tetragonal CdHgTe2 (space group P-4m2) by PBE -> cell length a 4.696 Å, c 6.640 Å
C15 MgCu2, neutral missing copper atom, calculated in a cell of 24 atoms by PBE -> average DOS within approximately ±0.4 eV of the Fermi level 0.364 states/eV per atom
TaMo (space group Cmmm), (100) surface, 8.0 Å film by PBE (remark: doubtful: it includes the strain energy of another functional's geometry) -> surface energy 3.16 J m-2
monoclinic LaAsO3 (space group P21/m) by PBE -> volume per atom 14.6 Å³/atom
Hg2MgSTe2 (space group Imm2), (100) surface, 6.7 Å film by HSE06 -> conduction band minimum below the vacuum level 4.14 eV
Mg2CdZnO4 (space group Cm) by HSE06 -> calculated max. energy gap near E_F 2.898 eV, calculated energy of the lowest unoccupied state relative to the highest occupied state 2.898 eV
Ga3Sn (space group Cm) by revPBE -> average DOS within approximately ±0.4 eV of the Fermi level 0.275 states/eV per atom
hexagonal MoVS4 (space group P-6m2), neutral missing sulfur atom (next to 3 Mo), supercell size: 24 atoms, reference: pure elements by LDA (remark: doubtful: it includes the strain energy of another functional's geometry) -> energy of formation 3.62 eV
fcc calcium by MACE-MPA-0 (machine-learned potential) -> Hill shear modulus 6.52 GPa, Young's modulus (Voigt–Reuss–Hill average) 17.26 GPa, C11 17.83 GPa, C12 15.45 GPa, C44 16.47 GPa, ν_H 0.323 [measured: shear modulus 7.4 GPa (fcc), Young's modulus 21 GPa (fcc), C11 27.8 GPa (inelastic neutron scattering), C12 16 GPa (single crystal), C44 16 GPa, Poisson's ratio 0.31 (polycrystal, 295 K)]
α-lead(II) oxide, two-dimensional (2D) nanosheet, 2L by rev-vdW-DF2 -> energy of cleavage 0.29 J m-2
hexagonal NbSSe (space group P63mc), two-dimensional (2D) nanosheet, number of layers: 1 by MS2 (remark: doubtful) -> WF 5.96 eV
orthorhombic Cs3Rb3Cl3IBr2 (space group Cmm2) by PET-OMAD-S (machine-learned potential) -> B_0 16 GPa